Task: estimate the WC result for wurtzite magnesium telluride (+0.75% (0001) biaxial strain) (remark: without LO-TO splitting).
Answer: top zone-centre optical mode 257 cm⁻¹

Task: estimate the r²SCAN result for zircon-type ZrSiO4 (+1.5% (110) biaxial strain) (remark: without LO-TO splitting).
Answer: top zone-centre optical mode 989 cm⁻¹
Measurements on unstrained ZrSiO4 (zircon, tetragonal, I41/amd) find a highest zone-centre phonon of 1008 cm⁻¹ (Raman spectroscopy).

Task: estimate the SevenNet-0 (machine-learned potential) result for Y3Ru2Ni (#123) (-1% (110) biaxial strain) (remark: without LO-TO splitting).
Answer: top zone-centre optical mode 192 cm⁻¹

Q: What does HSE give for SrMgCu2Si2 (#164) (remark: without LO-TO splitting)?
A: The top zone-centre optical mode is 296 cm⁻¹.

Q: What does BEEF-vdW give for PbCdSSe (#186) (lattice fixed to that of HgCdSSe) (remark: without LO-TO splitting)?
A: The top zone-centre optical mode is 312 cm⁻¹.

Q: What does r2SCAN+D3(BJ) give for KGeO6I (#149) (uniaxial strain ε = +1.2% along [1-100]) (remark: without LO-TO splitting)?
A: The top zone-centre optical mode is 721 cm⁻¹.

Q: What does r²SCAN give for YZr2N3 (#139) (+1% (001) biaxial strain) (remark: without LO-TO splitting)?
A: The top zone-centre optical mode is 506 cm⁻¹.

Task: estimate the GGA-PBEsol result for SrYZn (#129) (remark: without LO-TO splitting).
Answer: top zone-centre optical mode 150 cm⁻¹

Q: What does SevenNet-0+D3(BJ) (machine-learned potential) give for InAl2As2Bi (#6) (remark: without LO-TO splitting)?
A: The top zone-centre optical mode is 320 cm⁻¹.

Q: What does optB88-vdW give for tetragonal perovskite potassium niobate (uniaxial strain ε = -3% along [001]) (remark: doubtful; without LO-TO splitting)?
A: The top zone-centre optical mode is 535 cm⁻¹.
Measurements on unstrained KNbO3 (orthorhombic perovskite, Amm2) find a highest zone-centre phonon of 600 cm⁻¹ (ceramic, 300 K, Raman).

Q: What does r²SCAN give for Ag2CuAsSe4 (#82) (remark: without LO-TO splitting)?
A: The top zone-centre optical mode is 243 cm⁻¹.

Task: estimate the GGA-PBEsol result for Ag5Sn (#5) (-3% (100) biaxial strain, out-of-plane dimension fixed) (remark: without LO-TO splitting).
Answer: top zone-centre optical mode 196 cm⁻¹

Task: estimate the DFT-LDA result for KZnP (#194) (lattice fixed to that of RbZnP) (remark: without LO-TO splitting).
Answer: top zone-centre optical mode 330 cm⁻¹

Task: estimate the BEEF-vdW result for Mg2ScPd3 (#123) (remark: without LO-TO splitting).
Answer: top zone-centre optical mode 283 cm⁻¹

Task: estimate the HSE result for IrIn6 (#123) (remark: without LO-TO splitting).
Answer: top zone-centre optical mode 158 cm⁻¹

Q: What does GGA-PBEsol give for Mg6HgO7 (R-3m) (remark: without LO-TO splitting)?
A: The top zone-centre optical mode is 656 cm⁻¹.